{"compound": "ordered WSe0.5Te1.5", "space_group": "#6", "system": "two-dimensional (2D) nanosheet, 3 layers", "method": "vdW-DF-cx", "remark": "doubtful", "work function [eV]": 4.51}
{"compound": "CdYO2Br", "space_group": "P21/m", "method": "DFT (PBEsol)", "calculated density [g cm⁻³]": 4.988, "average nearest-neighbor distance [angstrom]": 2.286, "lattice parameter a [angstrom]": 6.392, "cell length b [angstrom]": 4.129, "length of lattice vector c [angstrom]": 7.902, "conventional-cell β [degrees]": 90.75}
{"compound": "Os2Sc", "space_group": "#194", "method": "PET-OMat-S (machine-learned potential)", "V/N [Å³ per atom]": 16.8}
{"compound": "SnSi2Ge3", "space_group": "#119", "system": "(100) face, 6.1 Å film, hydrogen-capped", "method": "DFT (PBE)", "remark": "doubtful: it includes the strain energy of another functional's geometry", "surface formation energy with respect to the bulk and H2 molecules [J/m^2]": 0.154}
{"compound": "Cr2BaAs2", "space_group": "#139", "system": "(101) face, 3.8 Å film", "method": "DFT (PBEsol)", "remark": "not the ground state", "net spin moment [μ_B/atom]": 1.60}
{"compound": "Co", "space_group": "#227", "system": "(001) face, 6.0 Å film", "experiment": "Co (Fm-3m): mean surface energy 2.282 J/m² (high temperature, near melting point)", "method": "SevenNet-0 (machine-learned potential)", "specific surface energy [J/m^2]": 2.29}
{"compound": "BaS2", "space_group": "Cmcm", "system": "(001) surface, 6.0 Å film", "method": "DFT (PBEsol)", "average nearest-neighbor distance [angstrom]": 2.431, "slab thickness d between the centres of the outermost atoms [angstrom]": 3.060, "minimum nearest-neighbour distance [angstrom]": 2.125}
{"compound": "spinel TiMn2O4", "space_group": "#227", "experiment": "TiMn2O4 (tetragonal, P4122): formation enthalpy -1750 kJ/mol (298 K)", "method": "DFT-LDA", "remark": "not the ground state; doubtful: it includes the strain energy of another functional's geometry", "heat of formation [eV atom⁻¹]": -2.33}
{"compound": "GeSi3C3Sn", "space_group": "P3m1", "system": "Sb substituting for Ge, 1 in 4", "method": "DFT (PBEsol)", "near-Fermi-level density of states (DOS, window half-width ≈ 0.4 eV) [states/eV per atom]": 0.209}
{"compound": "Gd2O2Se", "space_group": "#164", "system": "F substitutional on O, 16.7% F", "method": "DFT (PBEsol)", "lattice parameter a [angstrom]": 3.885, "length of lattice vector c [angstrom]": 6.802, "⟨d⟩ from the doped site to its 4 NNs [angstrom]": 2.414, "change in average atomic volume [%]": 1.558}
{"compound": "B6P", "space_group": "R-3m", "system": "(10-11) surface, 9.5 Å film", "method": "DFT (PBE)", "specific surface energy [J/m^2]": 3.24}
{"compound": "ZrHf2S2Se4", "space_group": "#8", "method": "DFT-LDA", "reciprocal of the direction-averaged inverse hole effective mass [m0]": 0.284}
{"compound": "Sn2HgAu9", "space_group": "#5", "system": "(100) face, 13.1 Å film", "method": "DFT (PBE)", "near-Fermi-level density of states (DOS, window half-width ≈ 0.2 eV) [states/eV per atom]": 0.303}
{"compound": "Sc3AlN4", "space_group": "Pm-3m", "method": "DFT (PBE)", "VRH shear modulus G [GPa]": 158.9, "Young's modulus (Voigt–Reuss–Hill average) [GPa]": 377.7, "alloy formation enthalpy from the Fm-3m parent compounds ScN and AlN [meV per atom]": 120.9, "Hill-averaged Poisson ratio": 0.189, "longitudinal sound velocity vl (polycrystalline) [km s⁻¹]": 9.976, "aggregate shear-wave velocity VS [km s⁻¹]": 6.179}
{"compound": "M'-TaYO4", "experiment": "optical gap 5.1 eV (at an unstated temperature, from absorption and luminescence, on a powder)", "method": "mBJ", "calculated band gap [eV]": 5.25}
{"compound": "SnCuAgSe3", "space_group": "#8", "method": "DFT (PBE)", "remark": "doubtful", "near-Fermi-level density of states (DOS, window half-width ≈ 0.2 eV) [states/eV per atom]": 0.082}
{"compound": "ZrSSe", "system": "neutral S vacancy in a sheet, 36-atom cell", "method": "DFT (PBEsol)", "work function [eV]": 5.04}
{"compound": "SnZrHf2O8", "space_group": "#121", "method": "B3LYP", "calculated band gap [eV]": 5.51}
{"compound": "MnFePdNi", "space_group": "Pmm2", "system": "(110) surface, 4.3 Å film", "method": "DFT (PBEsol)", "calculated band gap [eV]": 0.00}
{"compound": "ordered Bi2Se0.5S2.5", "space_group": "#11", "method": "DFT (PBE)", "effective mass of electrons [m0]": 0.41}
{"compound": "Hf4CN3", "space_group": "#221", "method": "WC", "remark": "doubtful: it includes the strain energy of another functional's geometry", "alloy formation enthalpy from the Fm-3m parent compounds HfN and HfC [meV per atom]": -46.15}
{"compound": "Cd4Mg2Se3Te3", "space_group": "#156", "system": "Sb substitutional on Cd (site 2 of 4), 1 in 12", "method": "DFT (PBEsol)", "substitutional energy [eV]": 2.18}
{"compound": "Ga6TeS2Se3", "space_group": "#150", "method": "PBE+D3(BJ)", "V/N [Å³ per atom]": 24.6}
{"compound": "ordered PbS0.8Se0.2", "space_group": "#71", "method": "HSE06@PBE", "calculated lowest direct bandgap [eV]": 0.815}
{"compound": "FeB-type YNi", "space_group": "Pnma", "system": "(010) surface, 4.1 Å film", "method": "SevenNet-l3i5 (machine-learned potential)", "specific surface energy [J/m^2]": 1.03}
{"compound": "ordered Zn0.25Cd0.75Ge0.5Si0.5O3", "space_group": "#1", "method": "MACE-MPA-0 (machine-learned potential)", "bulk modulus B0 [GPa]": 200}
{"compound": "TiOCl", "space_group": "#59", "method": "r2SCAN meta-GGA", "near-Fermi-level density of states (DOS, window half-width ≈ 0.2 eV) [states/eV per atom]": 0.519}
{"compound": "Co2Ta4N", "space_group": "#227", "system": "Mn substitutional on Co, 1 in 8", "method": "SevenNet-0 (machine-learned potential)", "substitutional energy [eV]": 0.06}
{"compound": "ordered SnGe0.5Si0.5CN4", "space_group": "#6", "method": "DFT (PBE)", "Si–neighbour distance averaged over the 4 closest atoms [angstrom]": 1.759, "C–neighbour distance averaged over the 4 closest atoms [angstrom]": 1.588}
{"compound": "Sb2SeTe2", "system": "sheet, under +0.75% of biaxial strain in its plane", "method": "HSE06 hybrid DFT", "calculated largest energy gap near the Fermi level [eV]": 1.097, "calculated highest occupied to lowest unoccupied eigenvalue gap [eV]": 1.097}
{"compound": "theta-Al2O3", "system": "(001) face, 10.9 Å film", "experiment": "Al2O3 (amorphous): electron affinity 3 eV", "method": "DFT (PBEsol)", "electron affinity (EA) [eV]": 3.85}
{"compound": "ordered NbW0.5Mo0.5S4", "space_group": "#8", "system": "two-dimensional (2D) nanosheet, 1 layer", "method": "PBE+D3(BJ)", "average nearest-neighbor distance [angstrom]": 2.422, "z_max − z_min of the atomic positions [angstrom]": 3.145, "lattice parameter a [angstrom]": 3.244, "cell length b [angstrom]": 11.26}